At the vdW-DF-cx level, GeS2 (space group I-42d, #122) shows a calculated band gap of 2.6 eV. Measurements on GeS2 (amorphous) find an optical gap of 3.07 eV.
According to LDA, Mo2B (space group P-31m, #162) has a volume of 13 Å³/atom. As measured, Mo2B (I4/mcm) has a volume of 12.15 Å³/atom (diffraction).
At the r2SCANh+SOC level, InGa4Al3Sb8 (space group R3m, #160) shows a calculated smallest direct gap of 0.605 eV.
According to r²SCAN, Na2BeGeSe3S (space group P1, #1) (+0.75% biaxial strain in the (001) plane) has a volume of 24 Å³/atom.
According to GGA-PBEsol, SnHg2MgTe4 (space group I-4, #82) has a volume of 37 Å³/atom.
At the r2SCAN+D3(BJ) level, Fr3LuF6 (space group I4/m) shows a mean electron mass of 0.40 m_e.
At the HSE level, InAl2N3 (space group I-4m2, #119) (-0.5% biaxial strain in the (001) plane) shows a calculated band gap of 3.0 eV.
According to SevenNet-l3i5 (machine-learned potential), L12 TiPd3 (-1% biaxial strain in the (001) plane) has an energy relative to the unstrained cell of 2.004 meV/atom and a mean in-plane stress, positive in tension of -2.158 GPa.
At the HISS level, YNiHgGe2 (space group I-4m2, #119) (+0.75% biaxial strain in the (001) plane) (remark: without LO-TO splitting) shows a top optical phonon of 290 cm-1.
According to GGA-PBEsol, AgZr6Al (space group P4/mmm, #123) (on the lattice of MgZr6Al) has a density of states within about 0.2 eV of the Fermi level of 0.969 states/eV per atom.
According to GGA-PBEsol, MgSc2SiO6 (space group R-3, #148) has a static permittivity of 16.
At the GGA-PBEsol level, ScIn2AlN4 (space group C2/m, #12) shows a lowest optical phonon at the zone centre (negative if imaginary) of 129.3 cm⁻¹, a mean electronic relative permittivity of 8.471 and a long-wavelength refractive index (mean over directions) of 2.910.